Computed values

wurtzite CdS (P63mc), -1.2% uniaxial strain along [0001]
functional: PBE
theoretical E_g: 1.3 eV
measured: unstrained CdS (P63mc): band gap = 2.4 eV (295 K)

tetragonal CaTiO3 (I4/mcm), -3% uniaxial strain along [110]
functional: r2SCAN
hole effective mass (harmonic mean over directions): 0.675 m_e
elastic strain energy: 10.45 meV per atom
uniaxial stress (+ tensile, − compressive): -9.810 GPa

monoclinic Cd2Si2P3I3 (Cm, No. 8), at p = 1 GPa
functional: LDA
volume: 23 A^3/atom

β-silicon nitride, ε_[0001] = +0.75%, uniaxial
functional: HSE06@PBE
theoretical E_g: 5.6 eV
measured: unstrained Si3N4 (amorphous): band gap = 5.0 eV (stoichiometric)

monoclinic scandium aluminum nitride Sc3AlN4 (C2/m, No. 12), -0.8% equibiaxial strain in (001)
functional: PBEsol
a: 10.15 Å
b-axis length: 3.068 Å
c-axis length: 5.397 Å
density: 4.362 g/cm³
mean NN distance: 2.145 Å
minimum first-shell distance around Sc: 2.171 Å

monoclinic TaGeSi (P2, No. 3), at p = 8 GPa
functional: r2SCAN
a: 4.802 Å
b-axis length: 8.498 Å
c-axis length: 4.945 Å
density: 10.60 g/cm³
mean NN distance: 2.547 Å

trigonal NbWS3Se (P3m1, No. 156), +2.4% equibiaxial strain in (0001)
functional: rev-vdW-DF2
remark: doubtful: the average over energy may be far from the value at the Fermi level itself, and can even change the other way
DOS within ~0.2 eV of E_F: 0.475 states/eV per atom

trigonal silver cadmium iron fluoride AgCdFeF6 (P321, No. 150)
functional: PBE+U
max. atomic spin moment m_s: 4.430 μB

monoclinic niobium dioxide (C2/m, No. 12), +1.5% equibiaxial strain in (001)
functional: PBE
volume: 14 A^3/atom
measured: unstrained NbO2 (I41/a): volume = 11.59 Å³/atom (diffraction)

monoclinic Ti2TaCo3 intermetallic (Cm, No. 8)
functional: rev-vdW-DF2
theoretical E_g: 0.0 eV

monoclinic tungsten molybdenum telluride WMoTe4 (Pm, No. 6), +3% equibiaxial strain in (001)
functional: LDA
DOS within ~0.4 eV of E_F: 0.375 states/eV per atom

cubic Si3Sn (Fm-3m, No. 225)
functional: PET-OMat-S (machine-learned potential)
volume: 18 A^3/atom